At the r²SCAN level, In₃PAs₂ [Pmm2] (-1% (001) biaxial strain) shows a volume of 27.3 Å³ per atom. At the GGA-PBEsol level, Zn₂PdMg [Fm3̄m] shows a volume of 14.7 Å³ per atom. At the rev-vdW-DF2 level, TiMoS3Se [P3m1] shows a volume of 19.0 Å³ per atom. According to PW91, marcasite-type RuAs2 [Pnnm] (+2.4% biaxial strain in the (001) plane) has a volume of 17.9 Å³ per atom. Measurements on unstrained RuAs2 (Pnnm) find a volume of 16.61 Å³/atom (diffraction). According to GGA-PBEsol, Co₇Ir₃ [P3m1] (2.5 GPa) (remark: doubtful: the run may have ended in a false, metastable or unconverged electronic or spin state) has a volume of 11.6 Å³ per atom. At the PET-OMAD-S (machine-learned potential) level, Mo₂HfSrP₆ [Pma2] (+0.5% (001) biaxial strain) shows a volume of 17.3 Å³ per atom. According to PET-OMat-S (machine-learned potential), RuNbB [P6̄2m] (under uniaxial strain of -3% in the [112̄0] direction) has a volume of 12.3 Å³ per atom. According to MEAM (force field), AlTi [P6̄m2] has a volume of 16.8 Å³ per atom. According to optB88-vdW, ReTiSi [P6̄2m] (under uniaxial strain of +2% in the [0001] direction) has a volume of 14.7 Å³ per atom. At the TPSS level, WSiO4 [P-421m] shows a volume of 9.4 Å³ per atom. At the DFT-LDA level, Ga2AlAs3 [P3m1] shows a volume of 22.2 Å³ per atom. According to EAM (force field), Ni₅Fe [P3̄m1] has a volume of 11.0 Å³ per atom.